Simulation summary

MS0 predicts that Ca4Pb6As6O24BrCl in P-3 has an orientationally averaged effective hole mass (harmonic average) of 1.351 m0.
PBEsol+DMFT gives SrCuO6I in P312 a largest persistent d-electron local moment in the paramagnet of 1.578 μB and a max. d-shell μ_inst of 1.669 μB.
DFT-r2SCAN predicts that a molybdenum-for-platinum substitution (MoPt) in CaF2-type PtAl2 (site fraction 1/16) has a substitution energy E_sub of 4.65 eV.
AM05 predicts that L12 Fe3Ga has an average DOS within approximately ±0.4 eV of the Fermi level of 0.684 states/eV per atom, a degree of spin polarisation around E_F of -34.60 % and a largest on-site spin moment of 2.354 μB. In experiments on Fe3Ga (Fm-3m), the ordered moment is 1.7 μB (for Fe).
DFT-r2SCAN gives the (100) surface of PdAuAg4 in C2/m (17.0 Å film) an average DOS within approximately ±0.2 eV of the Fermi level of 0.261 states/eV per atom.
SevenNet-l3i5 (machine-learned potential) gives a nickel-for-cobalt substitution (NiCo) in BaCoGa6 in P4/mmm (site fraction 1/4) a substitution energy E_sub of -0.32 eV.
DFT-HSE06 predicts that the (100) surface of Tl4InBr5 in I4/m (5.2 Å film) has an E_vac − E_VBM of 5.79 eV.
DFT-PBEsol gives Ti4Pt3NiGe4 in P-4m2 an enthalpy of formation of -0.84 eV/atom.